| crystal | symmetry | case | functional | result | experimental value |
|---|---|---|---|---|---|
| 6H-SiC | P63mc | - | PET-OMat-S (machine-learned potential) | volume 10.5 A^3/atom | volume 10.36 Å³/atom (6-layer polytype, diffraction) |
| orthorhombic SnSe | Pnma, no. 62 | (100) plane strained biaxially by +2.4% | LDA (VWN) | m$_h$* (harmonic average over directions) 0.315 mₑ | unstrained SnSe (orthorhombic, distorted NaCl, Pnma): hole mass 0.15 m_e |
| W$_3$MoO$_{12}$ | P4/mmm, no. 123 | at 9 GPa | LDA | volume 13.1 A^3/atom | - |
| TaNb$_3$N$_4$ | R$\bar{3}$m, no. 166 | at 8 GPa | revTPSS | calculated E$_g$ 0.00 eV | - |